{"compound": "copper(I) dicyanamide (CuC₂N₃)", "space_group": "Cmcm", "system": "(010)-plane biaxial strain: +1%", "measured": "unstrained CuC2N3 (Cmcm): highest zone-centre phonon 2294 cm⁻¹ (powder, Raman and infrared spectroscopy)", "method": "rVV10", "remark": "doubtful: it relaxed to a cell whose proportions differ from the given one's by over 8%; without LO-TO splitting", "highest phonon wavenumber at q = 0 (without LO–TO splitting) [cm⁻¹]": 2361}
{"compound": "TaNbV₃", "space_group": "Cm", "system": "under 9 GPa", "method": "DFT-HSE06", "cell volume per atom [A^3/atom]": 15}
{"compound": "MgLaAgAu", "space_group": "R3m", "method": "r²SCAN+SOC", "mean density of states in a window of roughly ±0.2 eV centred on EF [states/eV per atom]": 0.659, "mean magnitude of the group velocity on the Fermi surface [10⁵ m/s]": 4.998}
{"compound": "NbV₂Al₃", "space_group": "C2/m", "method": "PET-OMat-S (machine-learned potential)", "GH [GPa]": 55.12, "isotropic Young's modulus in the Voigt–Reuss–Hill (VRH) scheme [GPa]": 146.5, "highest phonon frequency at q = 0 for the cell used in the calculation [cm⁻¹]": 357.4, "mixing energy relative to VAl and NbAl in the Cmmm structure [meV/atom]": 6.926, "Poisson's ratio (Hill)": 0.329, "isotropic aggregate VP [km s⁻¹]": 6.561}